First-principles data

At the HSE06@PBE level, CsRbHfF6 (P3m1) shows a computed bandgap energy of 9.2 eV. At the HSE06 level, K2HF (P4/mmm) (+2% biaxial strain in the (110) plane) shows a computed bandgap energy of 5.1 eV. According to PBE, CsKFe4As4 (Cmmm) (uniaxial [100] strain of -2.25%, laterally clamped) has a computed bandgap energy of 0.0 eV. According to LDA, KRbFBr (Pmmm) has a computed bandgap energy of 4.5 eV. According to HSE06, HfGeSiO6 (P2) has a computed bandgap energy of 6.3 eV. According to PBEsol, SrCd2PAs (P4mm) has a computed bandgap energy of 0.7 eV. At the PBE level, LaFeO3 (lanthanum ferrite) (R-3c) (at a pressure of 3 GPa) shows a computed bandgap energy of 0.0 eV. At the revPBE+D3(BJ) level, Mg2SnGeO6 (R3) shows a computed bandgap energy of 3.0 eV. At the HSE06@PBE level, an ultrathin sheet of Bi2Sb4Te9 (in-plane strain: -1%, biaxial) shows a computed bandgap energy of 1.2 eV. According to LDA (VWN), CoPt2Si6 (I4/mmm) has a computed bandgap energy of 0.0 eV. At the HSE06@PBE level, KNaMgF4 (I4mm) shows a computed bandgap energy of 8.4 eV. At the r²SCAN+D3(BJ)+SOC level, Cs2PtBr3F3 (Fmm2) (in the Cs2PtCl3F3 lattice) shows a computed bandgap energy of 1.5 eV. At the rev-vdW-DF2 level, Bi2Te2S (R-3m) (under biaxial strain of +3.6% in the (0001) plane) shows a computed bandgap energy of 0.0 eV. In the lab, unstrained Bi2Te2S (R-3m) shows a band gap of 0.22 eV (polycrystal, from the Seebeck coefficient against temperature). At the HSE06@PBE level, In2GaAlO6 (R3) shows a computed bandgap energy of 3.8 eV. At the PBEsol+D3 level, Sr3Si2P4 (C2/c) shows a computed bandgap energy of 0.9 eV. At the PBE level, BaSnO2Se (P4/mmm) shows a computed bandgap energy of 0.0 eV. According to PBE, BiSbO4 (bismuth antimonate) (Cmmm) (at a pressure of 8 GPa) has a computed bandgap energy of 0.9 eV. At the PBE0 level, ordered AlAs0.25Sb0.75 (Cm) ((010)-plane biaxial strain: +1.5%, cell clamped out of plane) shows a computed bandgap energy of 2.0 eV. According to HSE06@PBE, SiO2 (C2/c) (+3% uniaxial strain along [001]) has a computed bandgap energy of 7.2 eV. Measurements on unstrained SiO2 (amorphous, fused silica) find a band gap of 8.9 eV. According to SCAN, GaKO2 (P63/mmc) has a computed bandgap energy of 1.5 eV. At the HSE06@PBE level, Mg2ZnCl6 (C2/m) (under biaxial strain of +1% in the (100) plane) shows a computed bandgap energy of 6.1 eV. According to PBEsol, ordered In0.5Al0.5Sb (P-4m2) (under biaxial strain of -1% in the (110) plane) has a computed bandgap energy of 0.5 eV. At the GW (G₀W₀@PBE) level, AlBNP (P3m1) (under biaxial strain of -1% in the (0001) plane) (remark: doubtful: the step to a band edge, which was taken from another method's bands, may not hold here) shows a computed bandgap energy of 2.0 eV. According to PBEsol, ordered Ga0.5Al0.5N (P3m1) (uniaxial strain ε = -2.25% along [11-20]) has a computed bandgap energy of 2.9 eV.